First-principles data

Crystal  Symmetry  System  experimental value  Theory  Remark  Result
ordered MgS0.2Te0.8  I-4  -  -  DFT (r2SCAN)  -  electron effective mass 0.21 m0
MgZn5Te6  P3m1  +1.6% (10-10) biaxial strain, out-of-plane dimension fixed  -  DFT (PBEsol)  doubtful  mean high-frequency relative permittivity 8.450; direction-averaged n(0) 2.907
Fe2Ga2S5  P-3m1  ε = +2.4% along [11-20], all other strain components zero  -  rVV10  not the ground state; without LO-TO splitting  top zone-centre optical mode 368 cm⁻¹
zinc-blende BeSe  F-43m  -  -  DFT (PBEsol)  -  directionally averaged lattice thermal conductivity κL at 300 K 110.6 W/m-K; directionally averaged lattice thermal conductivity at 300 K without isotope scattering 272.0 W/m-K
SrAl2C2  P-3m1  +2.4% equibiaxial strain in (0001)  -  PET-OMat-S (machine-learned potential)  -  total energy per atom referenced to zero strain 12.84 meV/atom; avg. in-plane stress (+ = tension) 5.592 GPa
MgCuZn3O5  Imm2  -  -  hybrid DFT (HSE06)  doubtful  calculated E_gap 1.4 eV
Zn2SiGeSe6  R3  -1.5% uniaxial strain along [0001]  -  HSE06+D3(BJ)  -  calculated direct band gap 1.140 eV; total energy per atom referenced to zero strain 0.643 meV/atom; uniaxial stress (tension positive) -0.691 GPa
BN  P-6m2  under uniaxial strain of -4.5% in the [1-100] direction  BN (hexagonal layered, P63/mmc): smallest direct gap = 6.36 eV (film, 300 K, photocurrent excitation spectroscopy)  rev-vdW-DF2  -  calculated direct band gap 4.437 eV
Ag2CdSnS2Se2  Fmm2  -  -  DFT (PBEsol)  doubtful: two programs disagree under PBEsol  directionally averaged lattice thermal conductivity κL at 300 K 0.995 W/m-K; directionally averaged lattice thermal conductivity at 300 K without isotope scattering 0.999 W/m-K
AgHg2GaTe4  I-42m  +2.4% equibiaxial strain in (001)  -  PET-OMAD-S+D3(BJ) (machine-learned potential)  -  volume 31 Å3/atom
orthorhombic CuGeO3  -  under uniaxial strain of -0.5% in the [010] direction  -  CHGNet 0.3.0+D3(BJ) (machine-learned potential)  not the ground state  lowest q = 0 optical phonon frequency ν_opt (minus sign if imaginary) 44.69 cm⁻¹
Cu2SnGaP4  I-4  -  -  DFT (PBEsol)  -  C33 104.3 GPa; C44 23.89 GPa; VRH Poisson's ratio 0.437
RuAl5  I4/mcm  -  -  DFT (PBEsol)  -  volume 16 Å3/atom
Ti2CSi  P6_3/mmc  +0.5% equibiaxial strain in (0001)  -  mBEEF  -  total energy per atom referenced to zero strain 0.523 meV/atom; avg. in-plane stress (+ = tension) 1.660 GPa
Mg3Zn3S4Te2  P3m1  -  -  DFT (PBEsol)  -  C44 11.37 GPa; VRH Poisson's ratio 0.354; vL (polycrystal) 4.522 km s⁻¹; speed of sound (shear waves, polycrystal) 2.150 km s⁻¹; Debye characteristic temperature from elastic data 250.4 K
Ge2Sn2S3Se  Pm  -  -  DFT (PBEsol)  -  D_calc 5.231 g/cm3; average distance from each atom to its closest neighbor 2.640 Å; unit-cell parameter a 6.860 Å; lattice parameter b 3.936 Å; length of lattice vector c 6.932 Å; cell angle beta (conventional cell) 108.9 °
Ni2CuGa  P4/mmm  -  -  PET-OMat-S (machine-learned potential)  -  bulk elastic modulus 166 GPa
B5N2P2As  I-4m2  -  -  TPSS  doubtful: the gap is so narrow that the bands may be inverted  electron effective mass 0.24 m0
ordered Rb0.75Na0.25I  Cmmm  -  -  DFT-LDA  doubtful: it includes the strain energy of another functional's geometry  ΔEf -1.7 eV per atom
ordered Ge0.25Si0.75O2  P-4  -  -  SevenNet-l3i5+D3(BJ) (machine-learned potential)  -  ΔEf -2.5 eV per atom
YSc2InN  P4/mmm  under uniaxial strain of +1.5% in the [110] direction  -  hybrid DFT (HSE06)  without LO-TO splitting  top zone-centre optical mode 480 cm⁻¹
CaSrNF  R3m  -  -  DD-r2SCANH  -  calculated E_gap 3.3 eV
Cd4HgSSe4  R3m  +1.6% equibiaxial strain in (0001)  -  hybrid DFT (HSE06)  -  calculated direct band gap 0.937 eV; total energy per atom referenced to zero strain 4.038 meV/atom; avg. in-plane stress (+ = tension) 1.410 GPa
ScIrFeGa  F-43m  -  -  BEEF-vdW  doubtful; without LO-TO splitting  top zone-centre optical mode 267 cm⁻¹
TiRuPtAl  F-43m  -  -  MS2  -  DOS within ~0.2 eV of EF 0.926 states/eV per atom; mean Fermi speed 2.507 10⁵ m/s
BeSiAs2  I-42d  at the lattice parameters of BeSiP2  -  r2SCAN50  -  calculated E_gap 3.4 eV
Rb2PdF3Cl  Amm2  [001]–[010] shear strain: +6.75%  -  SevenNet-l3i5 (machine-learned potential)  -  total energy per atom referenced to zero strain 4.073 meV/atom; tangential stress 0.784 GPa
ZnTe  P6422  +2.25% uniaxial strain along [0001]  unstrained ZnTe (F-43m): highest zone-centre phonon = 176.8 cm⁻¹ (inelastic neutron scattering at room temperature)  Stillinger-Weber (force field)  doubtful: it relaxed to a cell whose proportions differ from the given one's by over 8%; without LO-TO splitting  top zone-centre optical mode 235 cm⁻¹
AcBr2I  Cmcm  -  -  OFR2  -  electron effective mass 0.60 m0
ordered TiGe0.5Si0.5  Amm2  -  -  DFT-LDA  doubtful: it includes the strain energy of another functional's geometry  ΔEf -0.4 eV per atom
YMgLaAg  F-43m  -  -  PET-MAD-S 1.6 (machine-learned potential)  -  lowest q = 0 optical phonon frequency ν_opt (minus sign if imaginary) 62.82 cm⁻¹
Ag2AlInO4  C2/m  -  -  DFT (r2SCAN)  -  ΔEf -1.7 eV per atom